DFT results

Crystal	System	Functional	Computed minimum direct band gap [eV]	experiment
(010) orthorhombic GaAgS2 surface	7.9 Å film	r2SCAN+D3(BJ)-ATM	2.241	GaAgS2 (Pna21): band gap = 2.7 eV (nanostructure, 295 K, optical absorption)